First-principles data

CuTiGe (copper titanium germanide) (I4/mmm) by DFT (r2SCAN) -> ρ$_{ab}$ (phonon-limited, 300 K) 11.79 μΩ cm, c-axis resistivity due to electron-phonon scattering at 300 K 16.90 μΩ cm, EPC constant λ 0.158, mean free path of electrons at 300 K 13.81 nm
intermetallic Zr$_2$AgIn (P4/mmm) by DFT (r2SCAN) -> ρ$_{ab}$ (phonon-limited, 300 K) 27.37 μΩ cm, c-axis resistivity due to electron-phonon scattering at 300 K 45.13 μΩ cm, EPC constant λ 0.526, mean free path of electrons at 300 K 5.503 nm
intermetallic LaPt$_4$Zn$_2$ (I4/mmm) by DFT (r2SCAN) -> ρ$_{ab}$ (phonon-limited, 300 K) 27.60 μΩ cm, c-axis resistivity due to electron-phonon scattering at 300 K 36.22 μΩ cm, EPC constant λ 0.564, mean free path of electrons at 300 K 4.919 nm
NbIrGa (P-62m) by DFT (r2SCAN) -> ρ$_{ab}$ (phonon-limited, 300 K) 67.79 μΩ cm, c-axis resistivity due to electron-phonon scattering at 300 K 40.58 μΩ cm, EPC constant λ 0.579, mean free path of electrons at 300 K 5.096 nm
intermetallic Sr$_2$AgZn (P4/mmm) by DFT (r2SCAN) -> ρ$_{ab}$ (phonon-limited, 300 K) 26.09 μΩ cm, c-axis resistivity due to electron-phonon scattering at 300 K 23.45 μΩ cm, EPC constant λ 0.543, mean free path of electrons at 300 K 5.364 nm
Al1 In2 N1 Sb2 (P3m1), at 2 GPa by DFT-PBEsol (remark: doubtful: the result may have an error that comes from the set-up or the analysis) -> ρ$_{ab}$ (phonon-limited, 300 K) 106.5 μΩ cm, c-axis resistivity due to electron-phonon scattering at 300 K 186.4 μΩ cm, EPC constant λ 0.581, mean free path of electrons at 300 K 4.259 nm
Ti$_7$VC$_4$ (titanium vanadium carbide) (R3m) by DFT (r2SCAN) (remark: doubtful) -> ρ$_{ab}$ (phonon-limited, 300 K) 52.45 μΩ cm, c-axis resistivity due to electron-phonon scattering at 300 K 68.58 μΩ cm, EPC constant λ 0.179, mean free path of electrons at 300 K 8.092 nm
intermetallic PdAu (P-3m1) by DFT (r2SCAN) (remark: doubtful) -> ρ$_{ab}$ (phonon-limited, 300 K) 9.043 μΩ cm; vs measured: PdAu (alloy, Fm-3m): resistivity = 23.53 μΩ cm (293 K, recommended value from a critical evaluation of measurements)
Ti2NbAlC2 (P63mc) by DFT (r2SCAN) -> ρ$_{ab}$ (phonon-limited, 300 K) 30.58 μΩ cm, c-axis resistivity due to electron-phonon scattering at 300 K 55.86 μΩ cm, EPC constant λ 0.280, mean free path of electrons at 300 K 6.915 nm
Ti$_3$TaAl$_2$C$_2$ (titanium tantalum aluminum carbide) (P3m1) by DFT-PBEsol -> ρ$_{ab}$ (phonon-limited, 300 K) 15.82 μΩ cm, c-axis resistivity due to electron-phonon scattering at 300 K 47.34 μΩ cm, EPC constant λ 0.187, mean free path of electrons at 300 K 11.49 nm
intermetallic CaPtAuIn (R3m), in the unit cell of SrPtAuIn by DFT-PBEsol -> ρ$_{ab}$ (phonon-limited, 300 K) 18.11 μΩ cm, c-axis resistivity due to electron-phonon scattering at 300 K 79.45 μΩ cm, EPC constant λ 0.759, mean free path of electrons at 300 K 5.202 nm
NiCo2SiGe (P-6m2) by DFT (r2SCAN) -> ρ$_{ab}$ (phonon-limited, 300 K) 15.10 μΩ cm, c-axis resistivity due to electron-phonon scattering at 300 K 27.27 μΩ cm, EPC constant λ 0.261, mean free path of electrons at 300 K 6.602 nm
Ti3MoSi2 (P4/mmm) by DFT-PBEsol (remark: doubtful: differences from other cells or methods may come from unequal k-meshes, smearings or other settings) -> ρ$_{ab}$ (phonon-limited, 300 K) 79.15 μΩ cm, c-axis resistivity due to electron-phonon scattering at 300 K 58.29 μΩ cm, EPC constant λ 0.556, mean free path of electrons at 300 K 2.731 nm
SrIrCoSi$_2$ (strontium iridium cobalt silicide) (I-4m2) by DFT (r2SCAN) -> ρ$_{ab}$ (phonon-limited, 300 K) 22.43 μΩ cm, c-axis resistivity due to electron-phonon scattering at 300 K 12.86 μΩ cm, EPC constant λ 0.227, mean free path of electrons at 300 K 12.04 nm
magnesium silicide (P4/nmm) by DFT (r2SCAN) -> ρ$_{ab}$ (phonon-limited, 300 K) 34.61 μΩ cm, c-axis resistivity due to electron-phonon scattering at 300 K 78.39 μΩ cm, EPC constant λ 0.575, mean free path of electrons at 300 K 5.418 nm
Al3 Cu1 Si2 Y3 (P-62m), in the unit cell of Y$_3$CuGa$_2$Al$_3$ by DFT-PBEsol -> ρ$_{ab}$ (phonon-limited, 300 K) 34.56 μΩ cm, c-axis resistivity due to electron-phonon scattering at 300 K 55.91 μΩ cm, EPC constant λ 0.403, mean free path of electrons at 300 K 5.644 nm
α-Ti$_3$C$_2$Si by DFT (r2SCAN) -> ρ$_{ab}$ (phonon-limited, 300 K) 17.32 μΩ cm, c-axis resistivity due to electron-phonon scattering at 300 K 23.32 μΩ cm, EPC constant λ 0.373, mean free path of electrons at 300 K 8.931 nm; vs measured: resistivity = 22.2 μΩ cm (ceramic), resistivity = 22.2 μΩ cm (312 MAX phase, ceramic, 298 K)
MgSc$_2$B$_6$ (magnesium scandium boride) (P6/mmm) by DFT (r2SCAN) -> ρ$_{ab}$ (phonon-limited, 300 K) 23.97 μΩ cm, c-axis resistivity due to electron-phonon scattering at 300 K 7.462 μΩ cm, EPC constant λ 0.299, mean free path of electrons at 300 K 13.91 nm
intermetallic MgYAu$_2$ (P6$_3$/mmc) by DFT (r2SCAN) -> ρ$_{ab}$ (phonon-limited, 300 K) 21.82 μΩ cm, c-axis resistivity due to electron-phonon scattering at 300 K 26.52 μΩ cm, EPC constant λ 0.471, mean free path of electrons at 300 K 5.810 nm
intermetallic YNi$_2$Zn (P6$_3$/mmc) by DFT (r2SCAN) -> ρ$_{ab}$ (phonon-limited, 300 K) 15.72 μΩ cm, c-axis resistivity due to electron-phonon scattering at 300 K 25.30 μΩ cm, EPC constant λ 0.306, mean free path of electrons at 300 K 6.970 nm
Sc2SiTe (R3m), on the lattice of Sc2GeTe by DFT (r2SCAN) (remark: doubtful) -> ρ$_{ab}$ (phonon-limited, 300 K) 39.45 μΩ cm, c-axis resistivity due to electron-phonon scattering at 300 K 36.40 μΩ cm, EPC constant λ 0.123, mean free path of electrons at 300 K 17.20 nm
Hf2PdSb3 (P-4m2) by DFT (r2SCAN) -> ρ$_{ab}$ (phonon-limited, 300 K) 30.07 μΩ cm, c-axis resistivity due to electron-phonon scattering at 300 K 243.8 μΩ cm, EPC constant λ 0.626, mean free path of electrons at 300 K 5.185 nm
Al1 N2 Nb4 Si1 (P-6m2) by DFT (r2SCAN) -> ρ$_{ab}$ (phonon-limited, 300 K) 61.90 μΩ cm, c-axis resistivity due to electron-phonon scattering at 300 K 388.2 μΩ cm, EPC constant λ 0.757, mean free path of electrons at 300 K 2.669 nm
Ta3MoZn2C2 (P3m1) by DFT (r2SCAN) -> ρ$_{ab}$ (phonon-limited, 300 K) 37.27 μΩ cm, c-axis resistivity due to electron-phonon scattering at 300 K 64.75 μΩ cm, EPC constant λ 0.307, mean free path of electrons at 300 K 6.732 nm
C1 N5 Nb6 (R32) by DFT (r2SCAN) -> ρ$_{ab}$ (phonon-limited, 300 K) 20.12 μΩ cm, c-axis resistivity due to electron-phonon scattering at 300 K 32.66 μΩ cm, EPC constant λ 0.217, mean free path of electrons at 300 K 8.315 nm
intermetallic PtRh (P4/mmm) by DFT-PBEsol -> ρ$_{ab}$ (phonon-limited, 300 K) 6.313 μΩ cm, c-axis resistivity due to electron-phonon scattering at 300 K 5.771 μΩ cm, EPC constant λ 0.442, mean free path of electrons at 300 K 6.092 nm
intermetallic CaRh$_3$Ga$_2$ (P6/mmm), in the unit cell of LaRh$_3$Ga$_2$ by DFT-PBEsol -> ρ$_{ab}$ (phonon-limited, 300 K) 82.41 μΩ cm, c-axis resistivity due to electron-phonon scattering at 300 K 9.200 μΩ cm, EPC constant λ 1.136, mean free path of electrons at 300 K 6.764 nm
TiAs (P63/mmc), at 5 GPa by DFT (r2SCAN) -> ρ$_{ab}$ (phonon-limited, 300 K) 29.18 μΩ cm, c-axis resistivity due to electron-phonon scattering at 300 K 38.89 μΩ cm, EPC constant λ 0.176, mean free path of electrons at 300 K 7.710 nm
Y2Ru3Ni (R-3m), on the lattice of Sc2Ru3Ni by DFT (r2SCAN) -> ρ$_{ab}$ (phonon-limited, 300 K) 20.18 μΩ cm, c-axis resistivity due to electron-phonon scattering at 300 K 93.02 μΩ cm, EPC constant λ 0.400, mean free path of electrons at 300 K 8.008 nm
YZr2N3 (I4/mmm) by DFT (r2SCAN) -> ρ$_{ab}$ (phonon-limited, 300 K) 21.29 μΩ cm, c-axis resistivity due to electron-phonon scattering at 300 K 27.41 μΩ cm, EPC constant λ 0.710, mean free path of electrons at 300 K 5.165 nm
Sr$_2$PtAgN (strontium platinum silver nitride) (P4/mmm) by DFT (r2SCAN) -> ρ$_{ab}$ (phonon-limited, 300 K) 19.85 μΩ cm, c-axis resistivity due to electron-phonon scattering at 300 K 6.172 μΩ cm, EPC constant λ 0.160, mean free path of electrons at 300 K 17.73 nm
intermetallic RuNiAgAl$_2$ (I4mm), +2.25% equibiaxial strain in (001), other strain components zero by DFT (r2SCAN) -> ρ$_{ab}$ (phonon-limited, 300 K) 11.13 μΩ cm, c-axis resistivity due to electron-phonon scattering at 300 K 15.04 μΩ cm, EPC constant λ 0.226, mean free path of electrons at 300 K 11.97 nm